Calculated properties

BaPbSn2O6 (space group Pmm2), neutral Ba-on-Pb antisite, 40-atom cell
functional: r2SCAN meta-GGA
mean outward shift of the defect site's first shell of neighbours: 0.074 Å
largest shift of a host atom: 0.083 Å

HfCo6Zn5 (space group Cmmm), (010) slab, thickness t = 18.2 Å
functional: r2SCAN meta-GGA
remark: doubtful: the cells may be in different spin or electronic states, so their differences needn't come from the stated change
density of states within about 0.2 eV of the Fermi level: 0.772 states/eV per atom

Ca2Zn3In (space group Cm), (010) slab, thickness t = 9.1 Å
functional: r2SCAN+D3(BJ)-ATM
calculated band gap: 0.00 eV

RhPt2Bi4 (space group C2/m), neutral Bi vacancy (5-fold site), 28-atom host supercell, chemical potentials taken from the elemental phases
functional: HSE06 hybrid DFT
remark: doubtful: it includes the strain energy of another functional's geometry
formation energy: 2.35 eV

MgAl4O7 (space group C2/c), neutral O vacancy (site 3 of 4), 48 atoms per supercell
functional: DSH
calculated widest gap near the Fermi level: 5.844 eV
calculated gap between filled and empty levels: 5.844 eV

Fe6Ni8AlGa (space group Cmmm)
functional: MACE-MPA-0 (machine-learned potential)
bulk modulus: 174 GPa

HgAsP, (11-20)-oriented film, thickness ≈ 9 Å, indices referred to the ordered cell, Bi substituted for the outermost P
functional: HSE06 hybrid DFT
calculated smallest direct gap: 0.371 eV

zinc orthovanadate (space group Cmce), substitutional P impurity at the Zn site (site 1 of 2), site fraction 1/6
functional: r2SCAN meta-GGA
substitution energy: 2.72 eV

ferrous pseudobrookite (iron dititanate), (001) slab, thickness t = 5.0 Å
functional: r2SCAN+rVV10
electron affinity: 3.23 eV

Ba2ZrCrO6 (space group Fm-3m), In substituting for Cr, 1 in 4
functional: r2SCAN+rVV10
substitution energy: 2.44 eV

K2N2O5 (space group P1), neutral K vacancy (6-fold site), 54-atom host supercell, chemical potentials taken from the elemental phases
functional: r2SCAN meta-GGA
formation energy: 4.47 eV

Ti2TaNi2Al5 (space group P4/mbm), neutral Al vacancy (next to 4 Al, 4 Ni and 4 Ti), 40 atoms per supercell
functional: r2SCAN meta-GGA
mean outward shift of the defect site's first shell of neighbours: -0.056 Å
largest shift of a host atom: 0.264 Å

DySI (space group Pmmn), 2D sheet, 1-layer
functional: rVV10
remark: not the ground state
height between the outermost atoms: 6.729 Å

Ag2SnBiTe4 (space group P2/m)
functional: HSE06 hybrid DFT
density of states within about 0.4 eV of the Fermi level: 0.224 states/eV per atom

PtAg3 (space group I4/mmm), (100) slab, thickness t = 6.1 Å
functional: HSE12s+SOC
calculated band gap: 0.00 eV

NbCrN (space group P4/nmm), (101) surface, 5.5 Å film
functional: r2SCAN+rVV10
calculated band gap: 0.00 eV

HfSnGe2O8 (space group Imm2), (100) slab, thickness t = 9.8 Å
functional: SG4
ionization energy: 6.98 eV

Ti2Ni3Si4 (space group P-3m1)
functional: DFT (PBEsol)
calculated band gap: 0.00 eV

La3AlGa4SnO14 (space group P3)
functional: DFT (PBEsol)
electron effective mass: 0.42 electron masses

TiAgCu4 (space group F-43m)
functional: DFT-LDA
density of states within about 0.4 eV of the Fermi level: 0.611 states/eV per atom

RbKPdBr4 (space group Pmmm), neutral Pd vacancy, 28-atom cell, from the pure elements
functional: HSE06 hybrid DFT
remark: doubtful: it includes the strain energy of another functional's geometry
formation energy: 3.38 eV

Mg5Ag4Cu (space group P4/mmm), (101) slab, thickness t = 12.6 Å
functional: HSE06 hybrid DFT
work function: 3.69 eV

YAlSi (space group P-62m), (10-10) surface, 18.1 Å film
functional: r2SCAN meta-GGA
mean distance to the nearest neighbour: 2.689 Å
distance between the film's outermost nuclei: 16.99 Å
shortest distance between two atoms: 2.555 Å

Sr2Sn (space group Pnma)
functional: MACE-MPA-0 (machine-learned potential)
volume: 37.8 Å³ per atom
experiment: volume = 37.94 Å³/atom (diffraction)